First-principles data

* TiVSi [P4/nmm, #129], uniaxial [100] strain of -2%: HSE06 hybrid DFT (remark: without LO-TO splitting) highest Γ-point phonon frequency 419 cm-1
* BaB2SnO6 [R-3]: r2SCAN meta-GGA (remark: without LO-TO splitting) highest Γ-point phonon frequency 1240 cm-1
* Sc3InGaN5 [Imm2]: DFT (PBEsol) (remark: without LO-TO splitting) highest Γ-point phonon frequency 642 cm-1
* TaTi₂Ru₃ [P4/mmm, #123]: DFT (PBEsol) (remark: without LO-TO splitting) highest Γ-point phonon frequency 311 cm-1
* alpha-PbO2-type GeO2 [Pbcn]: DFT (PBEsol) (remark: without LO-TO splitting) highest Γ-point phonon frequency 784 cm-1; vs expt.: GeO2 (rutile-type, P42/mnm): highest zone-centre phonon 873 cm⁻¹ (300 K, micro-Raman spectroscopy)
* Ag₄HF₃ [Pm3̄m, #221]: PET-MAD-S 1.6+D3(BJ) (machine-learned potential) (remark: without LO-TO splitting) highest Γ-point phonon frequency 272 cm-1
* MgSbO₂F [P2₁/m, #11]: r2SCAN+rVV10 (remark: without LO-TO splitting) highest Γ-point phonon frequency 696 cm-1
* Cd₃HgS₄ [R3m, #160]: PET-OMat-S (machine-learned potential) (remark: without LO-TO splitting) highest Γ-point phonon frequency 280 cm-1